the calcium magnesium germanide CaMgGe in P4/nmm, tetragonal was studied in DFT-HSE06, where its computed least direct gap equals 0.55 eV. Within DFT-HSE06, MgHF in C2/m, monoclinic is found to have a computed least direct gap of 6.17 eV, a density of 1.60 g/cm³ and an energy above competing phases of 52 meV/atom. Nb2S3Cl4 in P1, triclinic was studied in DFT-HSE06, where its computed least direct gap equals 2.55 eV. LiBO2 in R-3c was studied in DFT-r2SCAN, where its computed least direct gap equals 5.25 eV. Measurements on LiBO2 (P21/c) find an optical gap of 7.56 eV (vacuum-UV transmission cutoff). Within DFT-HSE06, KNaTiO3 in C2/c is found to have a computed least direct gap of 5.52 eV, a density of 3.04 g/cm³ and an energy above competing phases of -16 meV/atom. aluminum tantalate in P-421m, tetragonal was studied in DFT-HSE06, where its computed least direct gap equals 4.37 eV. Within DFT-HSE06, Y2O2(O2) in C2/m is found to have a computed least direct gap of 5.87 eV and a density of 5.22 g/cm³. Na2ZnGeO4 in Pc, monoclinic was studied in DFT-HSE06, where its computed least direct gap equals 4.62 eV.